Simulation summary

Si2CGe [Pmn21], -2.25% biaxial strain in the (001) plane by r2SCAN => calculated band gap 0.00 eV
Rb$_{3}$NbO$_{8}$ [I-42m] by PBEsol => calculated band gap 2.69 eV
YSc$_{2}$GaN$_{4}$ [I4/mmm] by HSE06 => calculated band gap 1.54 eV
YInGaSb$_{3}$ [C2/m] by optB88-vdW => calculated band gap 0.00 eV
tetragonal strontium stannate [I4/mcm] by HSE06@PBE => calculated band gap 3.39 eV [expt.: SrSnO3 (Pnma): band gap = 4.16 eV]
ZrNb$_{5}$CN$_{5}$ [P3m1], pressure: 8 GPa by PBEsol => calculated band gap 0.00 eV
In2GaAs3 [Cc] by PW91 => calculated band gap 0.00 eV
ScGe$_{2}$SbTe$_{5}$ [P3m1], -0.5% (0001) biaxial strain by PBEsol0 => calculated band gap 1.27 eV
ZrTiGe2 [P-6m2] by LDA => calculated band gap 0.00 eV
Cs$_{2}$HgInF$_{6}$ [Fm-3m], pressure: 3 GPa by LAK => calculated band gap 0.00 eV
CaMgZn$_{4}$As$_{4}$ [P2/m], (001)-plane biaxial strain: -3.6%, cell clamped out of plane by LDA+U => calculated band gap 0.00 eV
Nowotny–Juza lithium zinc nitride, -0.8% (110) biaxial strain by HSE06@PBE => calculated band gap 1.97 eV [expt.: unstrained LiZnN (F-43m): band gap = 1.98 eV (photoacoustic spectroscopy)]
NaFeN [P63mc], -1% biaxial strain in the (10-10) plane by GW (G0W0@LDA) => calculated band gap 0.48 eV
LiAuPbN2 [P-4m2] by PBEsol => calculated band gap 0.00 eV
ordered Mg$_{0.5}$Cd$_{0.25}$Zn$_{0.25}$O [P3m1], (11-20)-plane biaxial strain: +3.6%, cell clamped out of plane by HSE06@PBE => calculated band gap 2.01 eV
SrO$_{2}$ (strontium peroxide) [I4/mmm] by HSE06@PBE => calculated band gap 4.82 eV
SnGeSeTe [R3m] by B3LYP (remark: doubtful: the step to a band edge, which was taken from another method's bands, may not hold here) => calculated band gap 0.91 eV
Mg4S2SeTe [P3m1] by HSE06 => calculated band gap 2.31 eV
rock-salt CaS [Fm-3m] by WC => calculated band gap 2.64 eV [expt.: band gap = 4.41 eV]
InGa$_{4}$AlN$_{6}$ [P3m1], -3% axial strain along [0001] at fixed cross-section by PBE0@PBE => calculated band gap 3.17 eV
In2TaVO8 [Amm2], +2.4% uniaxial strain along [010], other dimensions held by PBEsol => calculated band gap 3.09 eV
Ta$_{5}$Nb [Pmm2] by PBE => calculated band gap 0.00 eV
wurtzite InN [P63mc] by PBE0 => calculated band gap 1.06 eV [expt.: band gap = 0.7 eV (approximate)]
GeSb2Se4 [I-4m2] by revPBE => calculated band gap 0.00 eV
SrHg [Pm-3m] by PBEsol+D3(BJ) => calculated band gap 0.00 eV
TiHfCN [R3m], -0.5% strain applied along the [11-20] axis by rSCAN => calculated band gap 0.00 eV
Au$_{2}$Bi [P6$_{3}$/mmc], pressure: 1 GPa by WC => calculated band gap 0.00 eV [expt.: Au2Bi (Fd-3m) at ambient pressure: band gap = 0 eV (a metal, no gap)]
ordered Sb$_{2}$Se$_{1.5}$Te$_{1.5}$ [C2] by HSE06@PBE => calculated band gap 0.48 eV [expt.: Sb2Se1.5Te1.5 (alloy): optical gap = 0.09 eV (optical properties)]
NbRu [Cmmm] by PBEsol => calculated band gap 0.00 eV
In3Se2S [Cm] by r2SCAN+rVV10 => calculated band gap 0.83 eV
CaMg$_{2}$Bi$_{2}$ [P-3m1], -1% strain applied along the [1-100] axis by r2SCAN => calculated band gap 1.08 eV
MgSb$_{2}$O$_{6}$ (magnesium antimonate) [P4$_{2}$/mnm] by PBE => calculated band gap 1.35 eV [expt.: optical gap = 4.3 eV (powder, optical)]